Computed values

Formula, System, Theory, Cell volume per atom [A^3/atom], experiment
CaCu5-type YCo5, -2% uniaxial strain parallel to [11-20], PBEsol, 13.0, unstrained YCo5 (P6/mmm): volume 13.88 Å³/atom (diffraction)